First-principles data

crystal; space group; system; theory; remark; result; experiment
TiOBr; Pmmn; -; r²SCAN+D4; in its own antiferromagnetic order; net magnetic moment μ 0.00 Bohr magnetons per atom; -
argyrodite-type Ag7AsS6; -; structure relaxed at the r²SCAN level; LC-ωPBE; -; theoretical band gap 6.29 eV; -
sillenite Bi12GeO20; -; structure relaxed at the r²SCAN level; HSE06; on the structure from r²SCAN; high-frequency dielectric constant 5.36; -
rhombohedral GaF3; -; -; optB88-vdW; -; formation enthalpy -2.74 eV/atom; formation enthalpy -278 kcal/mol, or -3.01 eV/atom (single crystal, 298 K)
Pt2B; No. 194; -; PET-MAD (a learned potential that was trained on r²SCAN), at its own relaxed structure and not DFT's; -; V/N 12.8 Å³/atom; -
K2CuNbS4; Fddd; -; HSEsol; -; formation enthalpy -1.18 eV/atom; -
CuSO4; Pnma; -; PBE0; -; Cu spin moment 0.80 μB; ordered moment 0.83 μB (for Cu, 4.2 K)
RbScSe2O6; No. 186; -; HSE06+D3; -; V/N 16.1 Å³/atom; volume 16.57 Å³/atom (298 K, diffraction)
In2Na2GeSe6; No. 9; -; rVV10; -; formation enthalpy -0.65 eV/atom; -
zinc-blende BeS; No. 216; -; PBE+D3; -; V/N 14.0 Å³/atom; -
chalcopyrite CuGaS2; I-42d; on the r2SCAN structure; r²SCAN with spin-orbit coupling; -; theoretical smallest direct gap 1.24 eV; band gap 2.43 eV
half-Heusler TiNiSn; F-43m; on the r2SCAN structure; RPA; -; bulk modulus 118 GPa; bulk modulus 124.9 GPa
rock-salt NaBr; -; -; HSE06; -; characteristic Debye temperature Θ 215 K; Debye temperature 225 K (measured at about half the Debye temperature)
euclase (BeAlSiO5H); -; -; rev-vdW-DF2; -; formation enthalpy -2.70 eV/atom; formation enthalpy -2533 kJ/mol, or -2.9169 eV/atom (euclase, 298 K)
Bi2Fe4O9; Pbam; -; r²SCAN+rVV10; -; formation enthalpy -1.59 eV/atom; -
hP12-WB2; No. 194; -; vdW-DF2; -; V/N 9.6 Å³/atom; volume 8.91 Å³/atom (diffraction)